TiSiO4 in P-421m, on the lattice of GeSiO4 by r2SCAN => calculated min. direct gap 2.115 eV
CdHgSe2 in P-4m2, +1% biaxial strain in the (001) plane by PET-OMAD-S (machine-learned potential) => atomic volume 28.6 Å³/atom
ordered Cd₀.₂Zn₀.₈S in No. 119 by PBEsol => calculated min. direct gap 1.541 eV; vs lab value: Cd0.2Zn0.8S (alloy, F-43m): band gap = 3.25 eV (film, 190 nm, optical absorption)
perovskite ZnKF₃, lattice parameters set to KNiF₃ values by PBEsol => max. Γ phonon freq. (computed cell) 574.7 cm⁻¹
Ta3Hf2C5 in I4/mmm by optB88-vdW => density of states within about 0.2 eV of the Fermi energy 0.277 states/eV per atom
Cu₂Au₂NaP₄ in No. 164 by LDA (remark: doubtful) => density of states within about 0.2 eV of the Fermi energy 0.426 states/eV per atom
ScMgTe₂I in No. 10 by PBEsol => ΔHf -0.86 eV/atom
alumotantite (TaAlO₄) by WC (remark: doubtful: it includes the strain energy of another functional's geometry) => ΔHf -2.98 eV/atom
ordered WGe₀.₂₅Si₁.₇₅ in No. 38 by r2SCAN => distance from Si to its farthest first-shell neighbor 2.668 Å
FeB-type TiSi in Pnma, +1% uniaxial strain along [001] by PET-OMat-S (machine-learned potential) => strain energy 1.212 meV per atom, applied uniaxial stress (σ > 0 for tension) 2.572 GPa
Os₂EuC₂ in No. 70 by PBE+U => a-axis lattice constant 6.220 Å, lattice parameter b 9.246 Å, c-axis length 10.07 Å
Mo2SSe2Te in P21/m, -1.2% biaxial strain in the (001) plane by vdW-DF-cx (remark: doubtful) => electron band mass 0.61 m₀
CeOS in No. 216 by PBE+D3(BJ) (remark: doubtful) => electron band mass 2.92 m₀
MnCrO₃ in No. 148 by PBE => density of states within about 0.2 eV of the Fermi energy 0.567 states/eV per atom, electron spin polarization in an energy window around EF 87.69 %, maximum site-projected spin moment 3.422 μ_B
BiNaO₃ in No. 161, lattice parameters set to NaNbO₃ values by PBEsol (remark: without LO-TO splitting) => maximum zone-center phonon frequency (no LO-TO splitting) 717 cm⁻¹
Nb₃Al in No. 225 by PBEsol => lowest Γ-point phonon frequency excluding acoustic modes (imaginary reported as negative) 102.6 cm⁻¹